We ran LDA on Y2Ga3N5 in Immm (remark: doubtful: it includes the strain energy of another functional's geometry) and found that its formation energy is -0.88 eV per atom.
We ran PBE+U on Zn2Ta2VO8 in C2/c and found that its largest spin moment on one atom is 2.660 μB.
We ran HSE06@PBE on a sheet of InGaS2 (on the lattice of InGaSe2) (remark: doubtful) and found that its electron affinity is 4.55 eV.
When TaLa2NaO6 in No. 14 is calculated with HSE06@PBE, the calculated band gap is 6.18 eV.
We ran MACE-MPA-0 (machine-learned potential) on MgTaO3 in Pm-3m (remark: without LO-TO splitting) and found that its highest zone-center phonon frequency is 605 cm⁻¹.
When ordered Hg0.5Cd0.5Se0.5Te0.5 in No. 25 is calculated with GGA-PBEsol (remark: without LO-TO splitting), the highest zone-center phonon frequency is 171 cm⁻¹.
When TiSi in No. 65 (-1.5% biaxial strain in the (001) plane) is calculated with GGA-PBEsol, the lattice constant a is 3.567 Å, the lattice constant b is 4.051 Å, the lattice constant c is 3.835 Å, the density is 4.552 g/cm³, the mean distance to the nearest neighbour is 2.619 Å and the shortest distance from Ti to its first shell of neighbours is 2.619 Å. When unstrained TiSi (orthorhombic, Pnma) is measured, the density is 4.34 g/cm³ (printed as specific gravity).
We ran GGA-PBE on hP12-WB2 in P63/mmc and found that its volume is 9.2 Å³ per atom. Experimentally, it has a volume of 8.91 Å³/atom (diffraction).
When ordered RuCl0.5Br2.5 in No. 38 (-1% uniaxial strain along [100]) is calculated with GGA-PBE, the density of states within about 0.2 eV of the Fermi level is 0.712 states/eV per atom.
When ordered Ge0.25Si0.75O2 in No. 150 is calculated with GGA-PBE (remark: doubtful: it includes the strain energy of another functional's geometry), the formation energy is -2.25 eV per atom.
When Hg6S5Se in No. 156 is calculated with LDA (remark: doubtful), the elastic constant C44 is 13.29 GPa, the Poisson's ratio (Hill average) is 0.394, the longitudinal speed of sound in a polycrystal is 3.279 km/s, the transverse speed of sound in a polycrystal is 1.372 km/s and the elastic Debye temperature is 157.2 K.
When ordered Mg0.5Cd0.5CuO2 in No. 6 (+1.2% shear strain between [010] and [100]) is calculated with r²SCAN, the net magnetic moment is 0.25 μB per atom.